Compound, Space group, Case, expt., Theory, Remark, Result
InZr5, Cmmm, -, -, N12, -, theoretical bandgap 0.00 eV
Cu2GeS3, Imm2, "Pb at the Cu position (Pb_{Cu}), on 1 of 10 sublattice sites", -, DFT (r2SCAN), -, D(E) averaged from about 0.4 eV below to about 0.4 eV above EF 0.171 states/eV per atom
Sn5Te7, P-3m1, "P at the Te position (P_{Te}) (site 1 of 4), on 1 of 21 sublattice sites", -, r2SCAN+rVV10, -, D(E) averaged from about 0.4 eV below to about 0.4 eV above EF 0.427 states/eV per atom
orthorhombic ZrCaO3, -, "S at the O position (S_{O}) (4-fold site), on 1 of 24 sublattice sites", -, hybrid DFT (HSE06), -, theoretical widest gap in the density of states around EF 4.794 eV; theoretical ε(lowest unoccupied) − ε(highest occupied) 4.794 eV
NbLa2O5, I4/m, "Ta at the Nb position (Ta_{Nb}), on 1 of 4 sublattice sites", -, r2SCAN+rVV10, -, substitutional energy -0.47 eV
Nb2NiS6, C2/m, "nanosheet, 2-layer slab", -, DFT (LDA), -, theoretical bandgap 0.00 eV
MgAlInTe4, Ama2, -, -, PET-OMAD-S (machine-learned potential), -, aggregate shear-wave velocity VS 1.666 km/s; elastic Debye temperature θD 172.9 K
ZrScN2(10-10), R-3m, 9.2-Å-thick slab, -, HISS, -, theoretical bandgap 0.00 eV
Sn2Rh4YCa(11-20), P-6m2, 6.7-Å-thick slab, -, DFT-PBEsol, -, WF 3.92 eV
RuPd3Si3Ge, Pm, -, -, revTPSS, doubtful: it includes the strain energy of another functional's geometry, alloy formation enthalpy from the Pm parent compounds RuPd3Ge4 and RuPd3Si4 14.96 meV per atom
Zr2CoSi2, C2/m, "(010) surface, 7.7 Å film", -, vdW-DF3-opt2, -, WF 4.38 eV
CoRuZrSc, F-43m, -, -, PBEsol+DMFT, -, largest paramagnetic-state d-shell local moment at long times 0.312 μ_B; largest unscreened (instantaneous) d-shell local moment 1.458 μ_B; quasiparticle mass enhancement factor m*/mb 1.472
Y5La3S8, R-3m, -, -, OFR2, -, D(E) averaged from about 0.4 eV below to about 0.4 eV above EF 0.509 states/eV per atom
Hf6C5O(010), C2/m, 9.8-Å-thick slab, -, hybrid DFT (HSE06), doubtful, D(E) averaged from about 0.2 eV below to about 0.2 eV above EF 0.274 states/eV per atom
GaCuCl2I2, P1, "neutral I vacancy (V_{I}) (site 2 of 2), relative to the pure elements, supercell of 36 atoms", -, hybrid DFT (HSE06), doubtful: it includes the strain energy of another functional's geometry, E_f 2.17 eV
SnGeTe3, P-31m, -, -, rMS-RPBEl, doubtful: it includes the strain energy of another functional's geometry, formation energy from the elements -0.12 eV per atom
NaKCsP, P-3m1, "neutral antisite K on the Na sublattice (K_{Na}), 32-site supercell", -, mBEEF, -, theoretical widest gap in the density of states around EF 0.869 eV; theoretical ε(lowest unoccupied) − ε(highest occupied) 0.869 eV
Au6Zr2Sc, C2/m, -, -, DFT-PBEsol, -, D(E) averaged from about 0.2 eV below to about 0.2 eV above EF 0.411 states/eV per atom; isotropic shear modulus μ (Hill approximation) 31.15 GPa; VRH Young's modulus 87.55 GPa; polycrystalline Poisson's ratio ν (Hill average) 0.405; longitudinal wave speed cL in a polycrystal 3.710 km/s; aggregate shear-wave velocity VS 1.480 km/s
Pt4Cu5Al, P-1, -, -, BEEF-vdW, doubtful: it includes the strain energy of another functional's geometry, formation energy from the elements -0.32 eV per atom
ordered HfS1.6Se0.4, C2/m, -, -, HISS, doubtful, effective mass of electrons 0.60 mₑ
Mg6Bi2N, Fm-3m, -, -, HSE12s, -, D(E) averaged from about 0.4 eV below to about 0.4 eV above EF 0.318 states/eV per atom
CoMnTiGe(110), F-43m, 8.1-Å-thick slab, -, DFT (r2SCAN), doubtful, magnetic moment per atom 0.75 μB/atom
Mg2PN3, Cmc21, -, "band gap = 5.0 eV (powder, diffuse reflectance)", OFR2, -, theoretical widest gap in the density of states around EF 3.769 eV; theoretical ε(lowest unoccupied) − ε(highest occupied) 3.769 eV
Zn6Cu2Mn(001), C2/m, 11.3-Å-thick slab, -, DFT (r2SCAN), not the ground state, WF 4.38 eV